Formula & Space group & Case & Theory & Result & experiment \\
\hline
WNi3 & I4/mmm & - & hybrid DFT (HSE06) & lowest optical phonon frequency at Γ (imaginary shown as negative) 176.5 cm^-1 & - \\
Ta2Li & P21/m & pressure: 20 GPa & hybrid DFT (HSE06) & lowest optical phonon frequency at Γ (imaginary shown as negative) 65.87 cm^-1 & - \\
VNbMoP3 & R3 & - & SevenNet-0 (machine-learned potential) & lowest optical phonon frequency at Γ (imaginary shown as negative) 109.1 cm^-1 & - \\
VNi2Si3 & P-4m2 & - & SevenNet-l3i5 (machine-learned potential) & lowest optical phonon frequency at Γ (imaginary shown as negative) 153.3 cm^-1 & - \\
Ge3N4 & P31c & +2.4% axial strain in the [11-20] direction & DFT (r2SCAN) & lowest optical phonon frequency at Γ (imaginary shown as negative) 118.0 cm^-1; average high-frequency dielectric constant 4.834; long-wavelength refractive index n∞ averaged over polarisation directions 2.199 & unstrained Ge3N4 (Fd-3m): refractive index 2.4 (Brillouin scattering combined with laser ultrasonics) \\
LuAlO3 & Pmc21 & - & DFT-PBEsol & lowest optical phonon frequency at Γ (imaginary shown as negative) 82.34 cm^-1; directionally averaged lattice thermal conductivity κL at room temperature 7.960 W m⁻¹ K⁻¹; directionally averaged lattice thermal conductivity at room temperature without isotope scattering 7.963 W m⁻¹ K⁻¹ & LuAlO3 (perovskite, Pnma): thermal conductivity 11 W/(m K) (298 K, undoped, average of literature values) \\
CsNa2LaI6 & R3 & - & DFT (r2SCAN) & lowest optical phonon frequency at Γ (imaginary shown as negative) 25.61 cm^-1; average high-frequency dielectric constant 3.229; long-wavelength refractive index n∞ averaged over polarisation directions 1.797; extraordinary minus ordinary refractive index -0.003 & - \\
GeSbF5 & C2/c & - & DFT-PBEsol & lowest optical phonon frequency at Γ (imaginary shown as negative) -237.8 cm^-1; average high-frequency dielectric constant 3.364; long-wavelength refractive index n∞ averaged over polarisation directions 1.834 & - \\
Mo2Co2PtNi & P4/mmm & - & PET-OMat-S (machine-learned potential) & lowest optical phonon frequency at Γ (imaginary shown as negative) 82.65 cm^-1 & - \\
Tl3SbS3 & Cm & on the lattice of In3SbS3 & DFT (r2SCAN) & lowest optical phonon frequency at Γ (imaginary shown as negative) -39.40 cm^-1 & - \\
ZrSe2I2 & C2/m & (001)-plane biaxial strain: +2% & MACE-MPA-0+D3(BJ) (machine-learned potential) & lowest optical phonon frequency at Γ (imaginary shown as negative) 44.99 cm^-1 & - \\
Ag5Al & P4/mmm & - & hybrid DFT (HSE06) & lowest optical phonon frequency at Γ (imaginary shown as negative) 56.84 cm^-1 & - \\
Pd3In & Pm-3m & +2% axial strain in the [001] direction & PET-OMAD-S (machine-learned potential) & lowest optical phonon frequency at Γ (imaginary shown as negative) 113.9 cm^-1 & - \\
Nb2SnS6 & P-3m1 & - & rVV10 & lowest optical phonon frequency at Γ (imaginary shown as negative) 26.01 cm^-1 & - \\
ScGaAlN3 & P-3m1 & - & DFT (r2SCAN) & lowest optical phonon frequency at Γ (imaginary shown as negative) 95.20 cm^-1; directionally averaged lattice thermal conductivity κL at room temperature 7.602 W m⁻¹ K⁻¹; lattice thermal conductivity κ⊥ (normal to c) at room temperature 8.672 W m⁻¹ K⁻¹; directionally averaged lattice thermal conductivity at room temperature without isotope scattering 7.622 W m⁻¹ K⁻¹ & - \\
WCo2Cu & I4/mmm & - & DFT-PBEsol & lowest optical phonon frequency at Γ (imaginary shown as negative) 148.8 cm^-1 & - \\
rhombohedral Sb2Te3 & - & +0.8% axial strain in the [1-100] direction & r²SCAN+D3(BJ) & lowest optical phonon frequency at Γ (imaginary shown as negative) 47.68 cm^-1 & - \\
Ti4WMo3C4 & R3m & - & PET-MAD-S 1.6 (machine-learned potential) & lowest optical phonon frequency at Γ (imaginary shown as negative) 154.4 cm^-1 & - \\
BaAu2P4 & Fddd & (010)-plane biaxial strain: +2% & DFT (r2SCAN) & lowest optical phonon frequency at Γ (imaginary shown as negative) 13.30 cm^-1 & - \\
In2SSe2 & I41md & - & PET-OMat-S (machine-learned potential) & lowest optical phonon frequency at Γ (imaginary shown as negative) 39.65 cm^-1; directionally averaged lattice thermal conductivity κL at room temperature 1.377 W m⁻¹ K⁻¹; lattice thermal conductivity κ⊥ (normal to c) at room temperature 1.478 W m⁻¹ K⁻¹; phonon thermal conductivity along the c-axis at room temperature 1.174 W m⁻¹ K⁻¹; directionally averaged lattice thermal conductivity at room temperature without isotope scattering 1.381 W m⁻¹ K⁻¹ & - \\
HfCu4Ga & F-43m & - & HISS+SOC & lowest optical phonon frequency at Γ (imaginary shown as negative) 81.68 cm^-1 & - \\
Co2CuAl & Fm-3m & lattice parameters set to Rh2CuAl values & MACE-MPA-0 (machine-learned potential) & lowest optical phonon frequency at Γ (imaginary shown as negative) 108.9 cm^-1 & - \\
BaMg2Sb2 & I4/mmm & - & DFT-PBEsol & lowest optical phonon frequency at Γ (imaginary shown as negative) 54.01 cm^-1; directionally averaged lattice thermal conductivity κL at room temperature 1.712 W m⁻¹ K⁻¹; lattice thermal conductivity κ⊥ (normal to c) at room temperature 2.051 W m⁻¹ K⁻¹; phonon thermal conductivity along the c-axis at room temperature 1.034 W m⁻¹ K⁻¹; directionally averaged lattice thermal conductivity at room temperature without isotope scattering 1.804 W m⁻¹ K⁻¹ & - \\
3R-YCuO2 & - & under +3% shear between [11-20] and [1-100] & DFT-PBEsol & lowest optical phonon frequency at Γ (imaginary shown as negative) 121.7 cm^-1 & - \\